With revPBE, we obtain for GdNi [Cmcm] a ΔEf of -0.41 eV atom⁻¹. When it is measured, the formation enthalpy is -60 kJ/mol (by direct synthesis calorimetry).
Calculations on scheelite-type barium tungstate [I4_1/a] with revPBE yield an electronic contribution to the dielectric constant of 3.25.
Calculations on carbon [Fd-3m] with r2SCAN+D3 yield a highest vibrational frequency at Γ including longitudinal-transverse optical splitting of 1332 1/cm. Experiment gives C (Fd-3m) a zone-centre LO phonon of 1332 cm⁻¹ (diamond).
With DFT (PBEsol), we obtain for scandium aluminate perovskite [Pnma] a lattice parameter a of 5.220 Å, a b-axis lattice constant of 7.209 Å and a lattice constant c of 4.918 Å. In the lab, it shows a = 5.232, b = 7.204, c = 4.937 Å (diffraction, on the paper's own axes).